First-principles data

* Ge2Si (C2/m), +1% biaxial strain in the (001) plane: PBEsol volume 22.2 Å³/atom
* wurtzite GaAs (P63mc): SevenNet-0 (machine-learned potential) transverse speed of sound in a polycrystal 2.308 km/s, elastic Debye temperature 266.8 K; vs experiment: GaAs (F-43m): transverse speed of sound 3.35 km/s (300 K), Debye temperature 345 K
* NiCuAl (No. 107), under biaxial strain of +1% in the (100) plane: PBEsol (remark: doubtful) strain normal to the (100) plane -1.827 %
* NbMnSi (P-62m): PET-OMat-S (machine-learned potential) volume 14.0 Å³/atom; vs experiment: volume 14.07 Å³/atom (diffraction)
* Au2CuSn3 (No. 36): PBE formation energy -0.13 eV/atom
* dhcp Al (No. 194), under biaxial strain of +2% in the (0001) plane: EAM (force field) lowest optical phonon at the zone centre (negative if imaginary) 65.29 cm⁻¹
* TaVCN (No. 157), [11-20] axis strained uniaxially by -1.5%: PET-OMat-S (machine-learned potential) volume 10.0 Å³/atom
* Ba2BiTaO6 (No. 87), keeping the Sr2BiTaO6 lattice: PBE theoretical band gap 2.46 eV; vs experiment: Ba2BiTaO6 (R-3): band gap 3.2 eV (film, 40 nm, optical absorption)